First-principles data

formula; symmetry; system; functional; remark; result; measured
AgRbO2; Pmmm, orthorhombic; same cell size and shape as KAgO2; SevenNet-l3i5+D3(BJ) (machine-learned potential); -; frequency of the lowest Γ-point optical mode (negative values denote imaginary frequencies) 80.56 1/cm; -
Sb2SO6; C2/c; -; PBEsol; -; ΔEf -1.4 eV/atom; -
AlFe2Si2; P-3m1, trigonal; -; PBEsol; -; "electronic density of states near the Fermi level (within about 0.2 eV) 0.870 states/eV per atom; arithmetic mean of the Voigt and Reuss shear moduli 89.97 GPa; isotropic Young's modulus in the Voigt–Reuss–Hill (VRH) scheme 233.5 GPa; C11 326.6 GPa; C12 121.1 GPa; C13 97.05 GPa"; -
Al6MoWCo4; I4/mmm; on the lattice of Ti6MoWCo4; r2SCAN; -; frequency of the lowest Γ-point optical mode (negative values denote imaginary frequencies) -104.8 1/cm; -
W2MnCr3; Amm2; -; r²SCAN+rVV10; -; calculated VBM–CBM gap 0.0 eV; -
Ta2Ni; Fmmm; -; PET-OMat-S (machine-learned potential); without LO-TO splitting; top zone-centre optical mode 212 1/cm; -
akimotoite (MgSiO3); R-3, rhombohedral; -; PBEsol+D3(BJ); doubtful: it includes the strain energy of another functional's geometry; total-energy difference E − E_Cmcm -106.7 meV atom⁻¹; -
Al3AgNiPt; P4mm, tetragonal; -; PBEsol+DMFT; -; "largest local d moment surviving at long times in the paramagnet 0.034 μ_B; maximum short-time (τ = 0) d-shell moment 0.916 μ_B; ratio of the quasiparticle effective mass to the band mass 1.043"; -
Cu2Y2Zn2As3P; Cm, monoclinic; +2% isotropic strain within the (001) plane; HSE06; -; mean atomic volume 20 Å³ per atom; -
HgCd4SSe4; R3m, rhombohedral; +0.8% isotropic strain within the (0001) plane; HSE06; -; calculated VBM–CBM gap 0.9 eV; -
Al2Rh3Mo; P4/mmm, tetragonal; -; HSE12s; without LO-TO splitting; top zone-centre optical mode 400 1/cm; -
Al2GaScN4; R3m, rhombohedral; +0.75% isotropic strain within the (0001) plane; r2SCAN; -; calculated VBM–CBM gap 3.1 eV; -
Mg6S2Te3Se; Cm; -; r2SCAN; -; low-frequency dielectric constant 7; -
Lu2SbTe; C2/m, monoclinic; -; HISS; -; calculated VBM–CBM gap 0.0 eV; -
Ca4NSbTe; Cmcm, orthorhombic; -; PBEsol; without LO-TO splitting; top zone-centre optical mode 456 1/cm; -
Ta3Cu; P4/mmm; -; EAM (force field); -; mean atomic volume 16 Å³ per atom; -
Pb; Fm-3m; -; r2SCAN; -; "C44 17.53 GPa; Voigt-Reuss-Hill Poisson ratio ν_VRH 0.381; longitudinal sound velocity vl (polycrystalline) 2.328 km s⁻¹; polycrystalline transverse sound velocity 1.022 km s⁻¹; Debye temperature derived from elastic moduli 109.2 K"; C44 15 GPa (single crystal, 298 K), Poisson's ratio 0.44 (fcc), longitudinal speed of sound 2.16 km/s (polycrystal, 295 K), transverse speed of sound 700 m/s (rolled), Debye temperature 105 K (low-temperature value)
BaMn2Bi2; I4/mmm; at 1.5 GPa; PBEsol; without LO-TO splitting; top zone-centre optical mode 197 1/cm; -
Ti2SbS; R3m, rhombohedral; -; r²SCAN+rVV10; -; mean atomic volume 18 Å³ per atom; -
Te2Se; R3m, rhombohedral; -2.4% isotropic strain within the (0001) plane; r²SCAN+D3(BJ); -; perpendicular strain ε⊥ along the (0001) normal 1.843 %; -
CsCl-type AlFe; -; -; PBEsol+DMFT; -; "largest local d moment surviving at long times in the paramagnet 0.587 μ_B; maximum short-time (τ = 0) d-shell moment 1.729 μ_B; ratio of the quasiparticle effective mass to the band mass 1.735"; -
Al6WMoTi4; C2/m, monoclinic; uniaxial strain ε = +1.6% along [010]; SCAN+rVV10; -; electronic density of states near the Fermi level (within about 0.4 eV) 0.571 states/eV per atom; -
ZrBaN2; P4/nmm, tetragonal; at 16 GPa; BLYP; doubtful; "relative permittivity εr (electronic contribution, averaged over directions) 7.633; orientationally averaged refractive index in the long-wavelength limit 2.763"; -
Ca5SrSe6; C2/m, monoclinic; -; PET-OMat-S+D3(BJ) (machine-learned potential); -; "arithmetic mean of the Voigt and Reuss shear moduli 33.83 GPa; isotropic Young's modulus in the Voigt–Reuss–Hill (VRH) scheme 82.50 GPa; Voigt-Reuss-Hill Poisson ratio ν_VRH 0.219; longitudinal sound velocity vl (polycrystalline) 4.832 km s⁻¹; polycrystalline transverse sound velocity 2.897 km s⁻¹; Debye temperature derived from elastic moduli 321.5 K"; -
ZrTi2Sr3O9; P-3m1, trigonal; -; r2SCAN; -; mean atomic volume 13 Å³ per atom; -
Lu2AsO2; I4/mmm, tetragonal; -; PBEsol; -; frequency of the lowest Γ-point optical mode (negative values denote imaginary frequencies) 62.73 1/cm; -
HfYNO2; I212121, orthorhombic; -; r2SCAN; -; "relative permittivity εr (electronic contribution, averaged over directions) 5.401; orientationally averaged refractive index in the long-wavelength limit 2.324"; -
Cs2P2S5O; Imm2; -; PBEsol+D3(BJ); -; mean atomic volume 26 Å³ per atom; -
MgCd2SeTe2; Imm2, orthorhombic; -; r2SCAN; -; "polycrystalline transverse sound velocity 1.717 km s⁻¹; Debye temperature derived from elastic moduli 180.5 K"; -
BaIrZn3; I4mm; -; r²SCAN-L; -; electronic density of states near the Fermi level (within about 0.2 eV) 0.470 states/eV per atom; -
ordered NaBr0.5Cl0.5; Cmmm, orthorhombic; -; HSE06; -; calculated minimum direct band gap 5.619 eV; -
Li2ZnSnSTe3; Cm; -; PET-OMat-S (machine-learned potential); -; mean atomic volume 29 Å³ per atom; -